DFT results

- HfPd6Zn (P4/mmm): DFT-PBEsol B_0 190 GPa
- In5PAs3Sb (R3m, rhombohedral): DFT-r2SCAN V/N 29.2 Å³ per atom
- LiSeAsS (Pm, monoclinic): DFT-r2SCAN (remark: without LO-TO splitting) highest-frequency Γ mode without LO–TO splitting 411 cm⁻¹
- InTaO4 (C2/m, monoclinic): AK13 computed band gap 4.66 eV
- SrSnSeO6 (P312, trigonal), keeping the CaSnSeO6 lattice: r²SCAN+D3(BJ) (remark: without LO-TO splitting) highest-frequency Γ mode without LO–TO splitting 735 cm⁻¹
- CsAcTeSe (R3m, rhombohedral): LAK computed minimum direct band gap 2.710 eV
- Mg2HgZnS4 (R3m, rhombohedral): vdW-DF2 computed band gap 0.93 eV
- Hf2S (P63/mmc), -1.2% uniaxial strain along [11-20]: SCAN (remark: doubtful) near-Fermi-level density of states (DOS, window half-width ≈ 0.2 eV) 0.451 states/eV per atom
- ordered Cd0.8Hg0.2Se (R3m, rhombohedral): MACE-MPA-0+D3(BJ) (machine-learned potential) Hill shear modulus 10.79 GPa, polycrystalline Young's modulus (Hill) 29.91 GPa, elastic stiffness c11 62.97 GPa, elastic stiffness c12 35.93 GPa, elastic stiffness c13 31.77 GPa, elastic stiffness c33 66.86 GPa
- KCuAgBiCl6 (R3, rhombohedral): PET-OMAD-S (machine-learned potential) formation enthalpy -0.98 eV per atom
- Al2Se3 (Cc, monoclinic), -1% (001) biaxial strain: PBEsol+D3(BJ) V/N 22.9 Å³ per atom [experiment: unstrained Al2Se3 (Cc): volume 24.63 Å³/atom (diffraction)]
- PdPtIn2 (Immm, orthorhombic): DFT-PBEsol V/N 17.3 Å³ per atom